According to r2SCAN+D3(BJ), the (101̄0) face of wurtzite aluminum nitride (P6₃mc) (film thickness 8.1 Å) has a theoretical energy band gap of 3.04 eV. Experiment gives bulk AlN (adamantine, P63mc) a band gap of 6.2 eV (300 K).
According to optB88-vdW, Ca3NSb (Pm-3m) has a theoretical energy band gap of 0.41 eV.
According to r2SCANh, NaLiTaNbO₆ (R3) has a theoretical energy band gap of 5.51 eV.
According to PBE, NbN (niobium nitride) (I4₁md) has a theoretical energy band gap of 0.32 eV. Experimentally, NbN (phase not stated) has a band gap of 0 eV (a metal, no gap).
According to HSE06@PBE, the (001) surface of monoclinic GaAlO3 (C2/m) (22.2 Å film) has a theoretical energy band gap of 3.75 eV. When GaAlO3 (alloy, R-3c) is measured, the band gap is 6.45 eV (film, XPS energy-loss onset).
At the PBE level, the (110) face of L10 NiMn (film thickness 10.2 Å) shows a theoretical energy band gap of 0.00 eV. Experiment gives bulk NiMn (L1_0, P4/mmm) a band gap of 0 eV (a metal, no gap).
According to PBEsol, the (112̄0) face of WC-type tungsten mononitride (film thickness 4.3 Å) has a theoretical energy band gap of 0.00 eV.
At the HSE06@PBE level, ZrBr2Cl2 (P2) shows a theoretical energy band gap of 4.20 eV.
At the PBE0@PBE level, AlGaN₂ (Pmc2₁) shows a theoretical energy band gap of 5.01 eV.
At the LDA level, the (112̄0) face of PbSnSTe (R3m) (film thickness 4.4 Å) shows a theoretical energy band gap of 1.08 eV.
At the HSE06 level, zinc-blende aluminum phosphide shows a theoretical energy band gap of 2.30 eV. Measurements on it find a band gap of 2.45 eV (300 K).
At the PBE level, Lu₂Sc₃N₅ (Immm) (remark: doubtful: the gap is so narrow that the bands may be crossed or inverted) shows a theoretical energy band gap of 0.07 eV.